{"compound": "rock-salt ZrN", "space_group": "Fm-3m", "method": "DFT-r2SCAN", "remark": "without LO-TO splitting", "highest optical phonon frequency at Γ [cm^-1]": 488}
{"compound": "spinel ZnSc2O4", "method": "MACE-MPA-0 (machine-learned potential)", "shear modulus (VRH average) [GPa]": 70.02, "E_Hill [GPa]": 183.0, "elastic modulus C11 [GPa]": 224.4, "elastic modulus C12 [GPa]": 124.6, "elastic modulus C44 [GPa]": 87.83, "ν_H": 0.307}
{"compound": "IGZO", "space_group": "R3m, #160", "system": "-3.6% [0001] uniaxial strain", "method": "DFT-PBEsol", "average strain perpendicular to the loading direction [%]": 1.275}
{"compound": "Ga5PAs4", "space_group": "R3m, #160", "system": "-1% equibiaxial strain in (0001)", "method": "DFT-PBE", "strain energy per atom [meV per atom]": 2.446, "average in-plane stress (tensile positive) [GPa]": -1.575}
{"compound": "W7Co6B8", "space_group": "P6/m, #175", "method": "DFT-PBE", "volume per atom [Å³/atom]": 10.2}
{"compound": "LiBi8InTe14", "space_group": "P2/m, #10", "system": "-4.5% [010] uniaxial strain", "method": "PET-OMat-S+D3(BJ) (machine-learned potential)", "strain energy per atom [meV per atom]": 8.779, "stress along the uniaxial loading direction (positive for tension) [GPa]": -1.980}
{"compound": "cubic AlLaO3", "space_group": "Pm-3m, #221", "method": "r2SCAN+D3(BJ)-ATM+SOC", "volume per atom [Å³/atom]": 10.8, "observed": "volume 11.11 Å³/atom (diffraction)"}
{"compound": "Sc3Al2N5", "space_group": "Immm, #71", "method": "DFT-PBEsol", "orientationally averaged effective hole mass (harmonic average) [mₑ]": 0.390}